Calculated properties

ZnPS3 (space group C2/m), Bi substituting for S (site 1 of 2), 1 in 18 by LDA -> calculated widest band gap in the vicinity of the Fermi level 0.481 eV, calculated energy gap between occupied and unoccupied states 0.000 eV; vs experimental value: ZnPS3 (C2/m): optical gap = 3.3 eV (taking the gap as direct, at room temperature, from a Tauc plot of absorption, on a single crystal)
KNb4O5F (space group P4/mmm), B substituting for O (4-fold site), 20% B by LAK -> density of states within about 0.4 eV of the Fermi energy 0.365 states/eV per atom